Computed values

formula & space group & system & method & result & measured \\
\hline
B₂SbSc₄Te & P6̄m2 & - & SevenNet-0 (machine-learned potential) & stiffness matrix element C44 35.17 GPa; Poisson's ratio (Voigt–Reuss–Hill average) 0.336; polycrystalline longitudinal elastic wave velocity vl 4.671 km/s; transverse acoustic velocity vT in polycrystalline form 2.322 km/s; θD from the mean sound velocity 287.4 K & - \\
SrCaSb & I4/mmm & - & r²SCAN+SOC & mean atomic volume 34.6 Å³ per atom & - \\
BaLa₂Pt & R3m & keeping the BaLa₂Co lattice & GGA-PBEsol & lowest zone-center optical phonon frequency (negative if imaginary) 30.28 cm⁻¹ & - \\
SrCaTi2N4 & P4mm & - & DFT-LDA & mean atomic volume 13.4 Å³ per atom & - \\
CdCsCuS₂ & Cmme & - & GGA-PBEsol & bulk elastic modulus 23 GPa & - \\
Cu₄PtTa & F4̄3m & - & r²SCAN+rVV10 & N(E) within ~0.2 eV of EF 0.514 states/eV per atom & - \\
AsCu₃Te₄ & I4̄2m & - & r²SCAN & lowest zone-center optical phonon frequency (negative if imaginary) 57.06 cm⁻¹ & - \\
SnZr₃ & P6₃/mmc & - & GGA-PBEsol & mean atomic volume 21.5 Å³ per atom & SnZr3 (Pm-3n): volume = 22.31 Å³/atom (diffraction) \\